We ran r²SCAN on Zr16N17 [P-1] and found that its density is 6.93 g cm⁻³, its signed distance to the hull of all other phases (positive above) is 6 meV atom⁻¹, its cohesion energy is 7.14 eV atom⁻¹ and its Fermi-level density of states is 0.27 per eV per atom.
When U5Ge3 [I4/mcm] (no spin) is calculated with r²SCAN, the average volume per atom is 21 Å3/atom. As measured, U5Ge3 (P63/mcm) has a volume of 23.05 Å³/atom (diffraction).
When the (10-17) facet of Mg4Zn2As2Te3 [R-3m, No. 166] is calculated with r2SCAN+rVV10, the surface energy σ is 0.6 J m⁻².
We ran r²SCAN on Ga2Al4O9 [C2/m] and found that its high-frequency dielectric constant ε_∞ (r2SCAN) is 3.21.
We ran r2SCAN+rVV10 on Cs2Cd3S4 [Pnma, No. 62] and found that its ΔE_f is -1.1 eV atom⁻¹.
When In2Ga2O3(AsO4)2 [P321, No. 150] is calculated with r2SCAN+rVV10, the ΔE_f is -1.6 eV atom⁻¹.
When the (1 0 0) facet of Ca2ScGaO5 [Pnma, No. 62] is calculated with r²SCAN, the surface energy σ is 1.4 J m⁻².
We ran r²SCAN on Pr3Cu3Sb4 [I-43d, No. 220] and found that its average volume per atom is 24 Å3/atom.
We ran r²SCAN on CsRbGaAlSe4 [C2, No. 5] and found that its net magnetic moment μ is 0.0 μB per atom.
We ran r2SCAN+rVV10 on HgCd35Te28Se8 [P-4m2, No. 115] and found that its ΔE_f is -0.5 eV atom⁻¹.
We ran HSE on kotoite (trimagnesium diborate) and found that its maximum IR mode intensity calculated with HSE06 is 1914 km/mol per formula unit, its total IR intensity per unit volume (HSE06) is 75.64 km/mol per Å³, its strongest IR line intensity normalized to the sum of all IR intensities, calculated with HSE06 is 25 % and its ω_max(Γ) in HSE06 without LO-TO splitting is 1349 cm-1.
We ran r²SCAN on Ti2Nb3O7(PO4)3 [P2/c] and found that its electron self-trapping energy is 0.28 eV and its energy of the self-trapped electron level below the conduction band edge is 1.12 eV.